At the r²SCAN level, Ba2Ni2In (R-3m) (at 4 GPa) shows a V/N of 28.4 Å³/atom.
At the r²SCAN level, GaAl4BAs6 (Cm) shows a V/N of 21.3 Å³/atom.
According to LDA, Al3Ru2 (#139) (-1% [100] uniaxial strain) has a V/N of 13.2 Å³/atom.
At the Stillinger-Weber (force field) level, Hg2Se3TeZn2 (#6) shows a V/N of 26.8 Å³/atom.
At the r²SCAN+rVV10 level, GeO2 (#36) shows a V/N of 10.7 Å³/atom. Experimentally, GeO2 (P42/mnm) has a volume of 9.20 Å³/atom (diffraction).
At the r²SCAN level, Al2NbNi (#59) shows a V/N of 14.5 Å³/atom.
According to HISS, BCaRh2Zn2 (#123) has a V/N of 15.8 Å³/atom.
According to HSE06, BiO4P (#63) has a V/N of 13.5 Å³/atom. Measurements on BiO4P (P21/m) find a volume of 13.44 Å³/atom (diffraction).
According to HSE06, C3GeSnTa3 (#38) has a V/N of 16.7 Å³/atom.
At the PBEsol level, BeH2 (#122) (-3.6% [100] uniaxial strain) shows a V/N of 7.3 Å³/atom. When unstrained BeH2 (Ibam) is measured, the volume is 8.09 Å³/atom (diffraction).
At the OFR2 level, BeTe4Zn3 (#121) shows a V/N of 26.3 Å³/atom.
At the r²SCAN level, GeLi2MgSSe3 (#1) shows a V/N of 23.5 Å³/atom.